First-principles data

Calculations on Cs3RbO2 [No. 115] with DFT-LDA yield a ΔH_f of -1.07 eV per atom.
With MACE-MPA-0 (machine-learned potential), we obtain for Pt2Sn3 [No. 194] a ΔH_f of -0.50 eV per atom.
With r²SCAN+SOC, we obtain for AgZnGa2 [Cmcm] a ΔH_f of 0.11 eV per atom.
With SevenNet-l3i5 (machine-learned potential), we obtain for LaCuF6 [R-3] (remark: doubtful: it relaxed to a cell whose proportions differ from the given one's by over 8%) a ΔH_f of -2.75 eV per atom.
Calculations on Bi4Sb3Se [Pm] with DFT (PBEsol) yield a ΔH_f of -0.04 eV per atom.
Calculations on InAl4PSb4 [No. 160] with DFT (PBEsol) yield a ΔH_f of -0.13 eV per atom.
With DFT-LDA, we obtain for Bi3Se4 [R-3m] (remark: doubtful: it includes the strain energy of another functional's geometry) a ΔH_f of -0.24 eV per atom. Experimentally, Bi3Se4 (R-3m) has a formation enthalpy of -204.5 kJ/mol, or -0.3028 eV/atom (powder, 298 K, EMF of concentration cells).
Calculations on NbSnPt2S8 [No. 12] with r²SCAN+rVV10 yield a ΔH_f of -0.68 eV per atom.